Calculations on YGaAl2O6 [R32] (R32 order with 100% unlike pairs) with PBE yield a formation energy of -2.7 eV atom⁻¹.
With LAK, we obtain for Zn2PbSn [Pm] ((001) plane strained biaxially by -1%) an average DOS within approximately ±0.2 eV of the Fermi level of 0.370 states/eV per atom and an average band velocity magnitude at EF of 11.77 10⁵ m/s.
Calculations on ZrVN2 [R-3m] with vdW-DF-cx yield an average DOS within approximately ±0.2 eV of the Fermi level of 0.503 states/eV per atom and an average band velocity magnitude at EF of 4.274 10⁵ m/s.
With r2SCAN, we obtain for NbW3 [Ama2] a formation energy of 0.1 eV atom⁻¹.
Calculations on ordered CdSe0.5Te0.5 [P3m1] with SevenNet-0 (machine-learned potential) yield an average volume per atom of 33 A^3/atom.
Calculations on rock-salt GeSe with mBJ (remark: doubtful: so small a gap may close between the k-points) yield a computed bandgap energy of 0.0 eV. In experiments on GeSe (orthorhombic), the band gap is 1.2 eV (approximate value).
With PET-OMat-S (machine-learned potential), we obtain for rock-salt TaC [Fm-3m] (+2.25% biaxial strain in the (110) plane) an E_strained − E_unstrained of 19.65 meV per atom and a direction-averaged in-plane stress σip (positive for tension) of 12.29 GPa.
With PBE, we obtain for PbSi2Ge3 [I-4m2] an average volume per atom of 25 A^3/atom.
Calculations on Au3Pd2Cu2Al2 [P3m1] (under uniaxial strain of +1.5% in the [0001] direction) with EAM (force field) yield an average volume per atom of 16 A^3/atom.
With SevenNet-l3i5 (machine-learned potential), we obtain for TiTaAl2 [P3m1] ((0001) plane strained biaxially by +1.2%) an E_strained − E_unstrained of 1.595 meV per atom and a direction-averaged in-plane stress σip (positive for tension) of 1.250 GPa.
Calculations on K2NiF4-type Sr2VO4 with r2SCAN yield an average DOS within approximately ±0.2 eV of the Fermi level of 0.291 states/eV per atom, a spin polarization around the Fermi energy of 97.96 % and a maximum site-projected spin moment of 0.997 μB.
With AM05, we obtain for Ba2BiNbO6 [P4/mmm] an average DOS within approximately ±0.2 eV of the Fermi level of 0.116 states/eV per atom.
Calculations on NiAs-type NbS [P63/mmc] (+3% biaxial strain in the (0001) plane) with LDA yield an average DOS within approximately ±0.2 eV of the Fermi level of 0.651 states/eV per atom, an average band velocity magnitude at EF of 5.180 10⁵ m/s, an E_strained − E_unstrained of 23.53 meV per atom and a direction-averaged in-plane stress σip (positive for tension) of 8.648 GPa.
With optB88-vdW, we obtain for wurtzite MgTe ((0001) plane strained biaxially by +0.75%) an average volume per atom of 35 A^3/atom. When unstrained MgTe (P63mc) is measured, the volume is 32.42 Å³/atom (diffraction).
Calculations on Ag3IBr2 [P-3m1] with GFN1-xTB (tight binding) yield an arithmetic mean of the Voigt and Reuss shear moduli of 11.46 GPa, an E_VRH of 32.17 GPa, an elastic constant C11 of 72.01 GPa, an elastic constant C12 of 47.84 GPa and an elastic constant C13 of 49.78 GPa.
Calculations on Ba6SnPbO2 [Fm-3m] with PBE (remark: without LO-TO splitting) yield a highest-frequency Γ mode without LO–TO splitting of 281 cm^-1.
Calculations on ordered In0.4Al0.6P0.6As0.4 [R3m] ((0001) plane strained biaxially by +0.8%) with RPBE yield a reciprocal of the direction-averaged inverse hole effective mass of 0.219 m0, an E_strained − E_unstrained of 1.364 meV per atom and a direction-averaged in-plane stress σip (positive for tension) of 1.089 GPa.
Calculations on NbAs [P6_3mc] with r2SCAN (remark: doubtful) yield an average DOS within approximately ±0.2 eV of the Fermi level of 0.487 states/eV per atom.
Calculations on Bi2MnFeO6 [P4/mmm] (P = 4 GPa) with PBE yield an average volume per atom of 11 A^3/atom.
Calculations on ordered Sn0.5Ge0.5Se0.5Te0.5 [Pmc2_1] with rev-vdW-DF2 yield a computed lowest direct bandgap of 0.384 eV.
Calculations on ordered Ge0.5Si2.5C [R3m] ((0001) plane strained biaxially by +1%) with PET-OMat-S (machine-learned potential) yield an E_strained − E_unstrained of 1.353 meV per atom and a direction-averaged in-plane stress σip (positive for tension) of 1.466 GPa.
Calculations on cubic perovskite RbPbCl3 [Pm-3m] (at 1 GPa) with HSE06@PBE yield a computed bandgap energy of 2.4 eV.
Calculations on double perovskite La2CrFeO6 [R-3] (under uniaxial strain of +1.5% in the [1-100] direction) with MACE-MPA-0+D3(BJ) (machine-learned potential) yield an E_strained − E_unstrained of 1.100 meV per atom and an applied uniaxial stress (σ > 0 for tension) of 3.246 GPa.
Calculations on ordered Mg0.5Zn0.5SnO3 [R3] with PBEsol yield an elastic constant C33 of 218.9 GPa, an elastic constant C44 of 49.38 GPa and a reciprocal of the direction-averaged inverse hole effective mass of 2.067 m0.
With r2SCAN, we obtain for ordered TiGe0.25Si1.75 [C2] (under uniaxial strain of +2% in the [001] direction) an a-axis lattice constant of 8.520 Å, a b lattice parameter of 8.279 Å, a c of 4.906 Å, a calculated density of 4.421 g cm⁻³, an average nearest-neighbor distance of 2.535 Å and a shortest Si–neighbor distance in the first coordination shell of 2.502 Å.
Calculations on Pt3Ir5Si4 [P3m1] (at the lattice parameters of Pt3Ni5Si4) with PBE yield an average DOS within approximately ±0.4 eV of the Fermi level of 0.394 states/eV per atom.
Calculations on PbMgCdSn2S5 [Fmm2] (I4mm order with 0% unlike pairs) with r2SCAN (remark: doubtful: it includes the strain energy of another functional's geometry) yield an E_rel (reference: I4mm ordering, 40% unlike pairs) of 8.683 meV per atom.
With LDA, we obtain for 1T-HfS2 [P-3m1] an average volume per atom of 21 A^3/atom.
Calculations on ordered Sr0.5Ca0.5TiO3 [P4/mmm] with MACE-MPA-0 (machine-learned potential) yield a formation energy of -3.3 eV atom⁻¹.
With CHGNet 0.3.0 (machine-learned potential), we obtain for NaO4I [I4_1/a] (under uniaxial strain of -2.4% in the [110] direction) a lowest zone-centre optic mode frequency (negative when imaginary) of 83.45 cm^-1.
Calculations on NbWSSe3 [P3m1] (-3% biaxial strain parallel to (0001), zero out-of-plane strain) with GFN1-xTB (tight binding) yield an average DOS within approximately ±0.2 eV of the Fermi level of 0.815 states/eV per atom, an E_strained − E_unstrained of 15.64 meV per atom and a direction-averaged in-plane stress σip (positive for tension) of -4.788 GPa.
With r²SCAN+D3(BJ), we obtain for CdSn3O4 [Pmm2] (at 3 GPa) a computed bandgap energy of 0.0 eV.